Calculated properties

Formula, Symmetry, lab value, Functional, Remark, Result
half-Heusler MnPtSn, "F-43m, #216", "ordered moment 3.52 μB (cubic half-Heusler, for Mn, 2 K, powder neutron diffraction)", BEEF-vdW, -, spin magnetic moment μS on the manganese atom 3.95 Bohr magnetons
Heusler Ru2MnGa, -, -, vdW-DF-cx, -, spin magnetic moment μS on the manganese atom 2.53 Bohr magnetons
L21 Cu2MnAl, -, "ordered moment 4 μB (Heusler, for Mn)", HSE06, -, spin magnetic moment μS on the manganese atom 4.15 Bohr magnetons
zinc-blende MnS, -, "ordered moment 5 μB (β, zinc blende, for Mn)", r²SCAN+D4, -, spin magnetic moment μS on the manganese atom 4.10 Bohr magnetons
TbMnO3, Pnma, "ordered moment 3.95 μB (for Mn, the largest moment in an elliptical cycloid, at 12 K, by neutron diffraction, on a powder)", vdW-DF2, 4f moments left out, spin magnetic moment μS on the manganese atom 3.06 Bohr magnetons
MnGeP2 chalcopyrite, -, -, optB86b-vdW, -, spin magnetic moment μS on the manganese atom 3.36 Bohr magnetons
orthorhombic CaMn2O4 (calcium manganese oxide), "Pbcm, #57", "ordered moment 3.6 μB (orthorhombic, for Mn, 4.2 K)", r²SCAN+rVV10, -, spin magnetic moment μS on the manganese atom 3.17 Bohr magnetons
full-Heusler Pd2MnSn, -, "ordered moment 4.23 μB (for Mn, magnetic and neutron diffraction study)", r²SCANh, -, spin magnetic moment μS on the manganese atom 4.35 Bohr magnetons
cubic Cs2KMnF6 (cesium potassium manganese fluoride), "Fm-3m, #225", -, r²SCAN, -, spin magnetic moment μS on the manganese atom 3.23 Bohr magnetons
rhodochrosite (MnCO3), "R-3c, #167", "ordered moment 5 μB (calcite, for Mn)", r²SCAN+U, -, spin magnetic moment μS on the manganese atom 4.31 Bohr magnetons
Heusler Mn2VAl, Fm-3m, "ordered moment 1.5 μB (for Mn, give or take 0.3, by neutron diffraction), ordered moment 0.9 μB (for V, by neutron diffraction)", r²SCAN+rVV10, -, spin magnetic moment μS on the manganese atom 3.25 Bohr magnetons; spin magnetic moment μS on the vanadium atom 1.98 Bohr magnetons
pyrite-type MnTe2, Pa-3, "ordered moment 5 μB (pyrite, for Mn)", OFR2, -, spin magnetic moment μS on the manganese atom 3.56 Bohr magnetons
Bi2MnTe4, R-3m, "ordered moment 4.04 μB (for Mn, 10 K, neutron powder diffraction)", MS2, -, spin magnetic moment μS on the manganese atom 4.35 Bohr magnetons
BaMnF4, Cmc21, "ordered moment 4.8 μB (for Mn, neutron diffraction)", PBE0, -, spin magnetic moment μS on the manganese atom 4.22 Bohr magnetons
cubic Cu2MnIn intermetallic, "Fm-3m, #225", -, HSEsol, -, spin magnetic moment μS on the manganese atom 4.27 Bohr magnetons
Mn5Si3O12 garnet, -, -, rev-vdW-DF2, -, spin magnetic moment μS on the manganese atom 4.25 Bohr magnetons
BaMn2P2, I4/mmm, "ordered moment 4.2 μB (ThCr2Si2-type tetragonal, powder, for Mn, neutron diffraction)", optB86b-vdW, -, spin magnetic moment μS on the manganese atom 1.46 Bohr magnetons
MnWO4, P2/c, "ordered moment 4.5 μB (wolframite, monoclinic P2/c, for Mn, 9 K, neutron diffraction)", RPBE, -, spin magnetic moment μS on the manganese atom 4.06 Bohr magnetons
trigonal MnI2 (manganese iodide), "P-3m1, #164", "ordered moment 4.6 μB (CdI2 type, for Mn, helimagnetic phase)", PBEsol, -, spin magnetic moment μS on the manganese atom 4.34 Bohr magnetons
Mn3O4, I41/amd, "ordered moment 4.65 μB (for Mn, the largest, on the Mn²⁺ site, at 4.2 K, by neutron diffraction)", r²SCANh, -, spin magnetic moment μS on the manganese atom 4.01 Bohr magnetons
sursassite (Mn2Al3Si3O11(OH)3), -, -, r²SCAN, -, spin magnetic moment μS on the manganese atom 4.25 Bohr magnetons
AlB2-type MnB2, -, "ordered moment 2.6 μB (for Mn, by neutron diffraction)", HSE06+D3, -, spin magnetic moment μS on the manganese atom 3.42 Bohr magnetons
hexagonal MnPtGa, "P63/mmc, #194", -, PBEsol, -, spin magnetic moment μS on the manganese atom 3.39 Bohr magnetons
hexagonal LuMnO3, "P63cm, #185", "ordered moment 3.7 μB (hexagonal, for Mn, 4.2 K)", rVV10, -, spin magnetic moment μS on the manganese atom 3.03 Bohr magnetons